DFT results

KTi3O6 [P21/m] by SevenNet-0 (machine-learned potential) → formation energy -2.87 eV atom⁻¹
SnSSe [P63mc], sheet, 4 layers by r2SCAN+D3(BJ) → m$_{e}$* 0.33 m0
UAsS [P4/nmm] by PBEsol+SOC (remark: doubtful: the cells may be in different spin or electronic states, so their differences needn't come from the stated change) → mean density of states in a window of roughly ±0.2 eV centred on E$_{F}$ 1.622 states/eV per atom, largest on-site spin moment 1.285 Bohr magnetons, largest orbital moment magnitude on any atom 1.218 Bohr magnetons; vs experimental value: ordered moment 1.24 μB (for U, by neutron scattering)
orthorhombic CdSnSCl₂ [Cmcm], 2D sheet, 2-layer by rVV10 → electron affinity χ 3.41 eV